First-principles data

Calculations on O₂Si (space group Pmc2₁, #26) with r²SCAN yield an energy of formation of -3.01 eV per atom. Experimentally, O2Si (quartz α) has a formation enthalpy of -910.9 kJ/mol, or -3.1468 eV/atom. Calculations on Ge₂HoNi₂ (space group I4/mmm, #139) with r²SCAN yield a density of 9.03 g/cm³, an energy above competing phases of -41 meV/atom and a states at Fermi level of 0.60 per eV per atom. With r²SCAN, we obtain for Hg₃KRh (space group Pm3̄m, #221) a net moment of 0.00 μB per atom. Calculations on Ba₂O₆PbW (space group R3̄, #148) with HSEsol yield an energy of formation of -2.40 eV per atom. With HSE06, we obtain for La₄N₂Te₃ (space group Pnnm, #58) a calculated band gap of 1.26 eV. Calculations on I₂SbTh₂ (space group R3̄m, #166) with r²SCAN yield a volume of 38.4 Å³ per atom. With r²SCAN, we obtain for Ba₂Li₃N₄Ta (space group C2/c, #15) a density of 5.73 g/cm³, an energy above competing phases of -24 meV/atom and a cohesive energy of 4.62 eV/atom. With r²SCAN, we obtain for Fe6BC (space group P21/m) a density of 7.61 g/cm³, an energy above competing phases of 95 meV/atom, a cohesive energy of 5.22 eV/atom and a states at Fermi level of 0.46 per eV per atom. Calculations on Be₂La₂O₇Ti (space group P4̄2₁m, #113) (compare: mixture) with RPBE against the same mixture yield an energy in RPBE above the mixture of its competing phases of 23 meV per atom. Calculations on B₈Fe₃Ta₇ (space group P6/mmm, #191) with PBE yield a volume of 10.9 Å³ per atom. As measured, B8Fe3Ta7 (P6/mmm) has a volume of 10.86 Å³/atom (295 K, diffraction). Calculations on CuGeZr (space group Pnma, #62) with PBE yield a volume of 16.4 Å³ per atom. With r²SCAN, we obtain for ordered CoGe₀.₅Si₀.₅S₃ (space group P4₂cm, #101) a density of 3.23 g/cm³ and a cohesive energy of 4.10 eV/atom.